First-principles data

CaV2O6 (C2/m, No. 12) (-3% isotropic strain within the (001) plane) was studied in RS-DDH, where its theoretical smallest direct gap equals 5.460 eV.

AlGa2NAs2 (Imm2, No. 44) (uniaxially strained by +2.25% along [100]) was studied in M08-SO, where its theoretical band gap equals 2.66 eV.

TiSiC2 (R3m, No. 160) (-1% isotropic strain within the (0001) plane) was studied in HISS, where its theoretical band gap equals 1.99 eV.

Within WC, Ti3Ir2NiAl3 (P-62m) is found to have a density of states within about 0.2 eV of the Fermi level of 0.377 states/eV per atom.

Within r²SCAN, CsKZrF6 (P312, No. 149) is found to have a lowest optical phonon at the zone centre (negative if imaginary) of 14.68 cm⁻¹, a mean electronic relative permittivity of 1.872, a long-wavelength refractive index (mean over directions) of 1.368 and a birefringence (extraordinary less ordinary index) of -0.020.

MgSc2SeS2Te (P1) was studied in PBEsol (remark: doubtful: two programs disagree under PBEsol), where its hole mass (harmonic mean over directions) equals 2.508 m_e.

Within LDA, KNaTeCl6 (P312) is found to have a mean electronic relative permittivity of 3.049, a long-wavelength refractive index (mean over directions) of 1.746 and a birefringence (extraordinary less ordinary index) of -0.062.

Within r²SCAN, Ta4Nb4MnFe (Cmmm, No. 65) (uniaxially strained by +2.4% along [010]) is found to have a lowest optical phonon at the zone centre (negative if imaginary) of 79.36 cm⁻¹.

Within MACE-MPA-0+D3(BJ) (machine-learned potential), BaNbSbO6 (Cm, No. 8) is found to have a bulk modulus of 77 GPa.

LaCuOS (Cmme, No. 67) was studied in HSE06, where its volume equals 18.4 Å³ per atom. In the lab, LaCuOS (P4/nmm) shows a volume of 17.00 Å³/atom (diffraction).

Within r²SCAN+D3(BJ), TeO2 (Aea2) is found to have a density of 6.188 g/cm³, a mean distance to the nearest neighbour of 1.898 Å and a mean distance from the Te site to its 2 nearest neighbours of 1.898 Å. As measured, TeO2 (tetragonal 422, P41212) has a density of 5990 kg/m³, or 5.99 g/cm³.

Within SevenNet-0 (machine-learned potential), Ta5Pt (C2/m, No. 12) is found to have a volume of 17.8 Å³ per atom.

MnCN2 (P-6m2) (on the lattice of FeCN2) was studied in PBEsol, where its theoretical band gap equals 0.00 eV. In experiments on unstrained MnCN2 (R-3m), the band gap is 3.4 eV (powder, 295 K, N K-edge X-ray emission and absorption).

Within HSE06+BSE, Na2SnF6 (P-31m, No. 162) is found to have a binding energy of the lowest direct exciton of 2.855 eV, an energy of the lowest bright exciton of 5.357 eV and a refractive index at 589 nm with excitons of 1.473.

TaPtGa (F-43m) (-1% uniaxial strain along [110]) was studied in r²SCAN, where its volume equals 18.1 Å³ per atom.

Within LDA, HfGeO4 (Cmmm) is found to have a bulk modulus of 242 GPa. In the lab, HfGeO4 (I41/a) shows a bulk modulus of 242 GPa (high-pressure angle-dispersive powder X-ray diffraction).